Simulation summary

Formula & Symmetry & System & experimental value & Functional & Remark & Result \\
\hline
C$_{26}$H$_{17}$F$_{2}$NO$_{4}$ & #2 & at 2 GPa & - & rVV10 & - & lowest optical phonon at the zone centre (negative if imaginary) 40.10 cm⁻¹ \\
Bi$_{4}$As$_{3}$Se & #6 & - & - & r2SCAN meta-GGA & - & volume 28.5 Å³/atom \\
GdZn$_{2}$Ge$_{2}$ & #139 & - & - & PET-OMat-S (machine-learned potential) & - & bulk modulus 65 GPa \\
AsS & #15 & at 4.5 GPa & AsS (α-realgar, P21/c) at ambient pressure: band gap 2.4 eV & evGW0@r²SCAN & - & calculated band gap 1.55 eV \\
NaCaLuH$_{6}$ & #174 & - & - & HSE06 hybrid DFT & - & calculated band gap 4.24 eV \\
cubic SrNiO$_{3}$ & - & - & - & r²SCAN+rVV10 & - & density of states within about 0.2 eV of the Fermi level 0.829 states/eV per atom; spin polarisation near the Fermi level -74.92 % \\
Ba$_{2}$IrCuAl$_{4}$ & #38 & - & - & SOGGA & doubtful: it includes the strain energy of another functional's geometry & formation energy -0.37 eV/atom \\
V2MoO8 & Cmm2 & - & volume 13.18 Å³/atom (diffraction) & SCAN & - & volume 12.9 Å³/atom \\